Simulation summary

compound, symmetry, system, theory, theoretical smallest direct gap [eV], lab value
NaH, Fm-3m, "(110) surface, 6.8 Å film", revPBE+D3, 3.664, -
wurtzite InAs, -, "(10-10) surface plane, film thickness 15.1 Å", GGA-PBE, 0.339, "InAs (wurtzite, P63mc): band gap = 0.48 eV (nanostructure, 10 K, polarized photocurrent spectroscopy)"
InSe, R3m, "sheet, 2 layers", PBE+D3(BJ), 1.151, "bulk InSe (rhombohedral, R3m): smallest direct gap = 1.35 eV"
AlBAsSb, "R3m, rhombohedral", "(11-20) surface plane, film thickness 3.9 Å", HSE06, 2.007, -
Sb2S3, "R-3m, rhombohedral", -, HSEsol, 0.480, "Sb2S3 (Pnma): smallest direct gap = 1.72 eV (single crystal, direct, optical absorption)"
InNaSeTe, "C2/m, monoclinic", "(100) surface plane, film thickness 4.0 Å", HSE06@PBE, 3.115, -
Ga2AlSb3, Imm2, "(010) surface, 13.0 Å film", GGA-PBEsol, 1.034, -
rutile HfO2, P42/mnm, "(001) surface, 11.2 Å film", r²SCAN, 4.120, "bulk HfO2 (monoclinic, P21/c): smallest direct gap = 5.61 eV (powder, 300 K, diffuse reflectance)"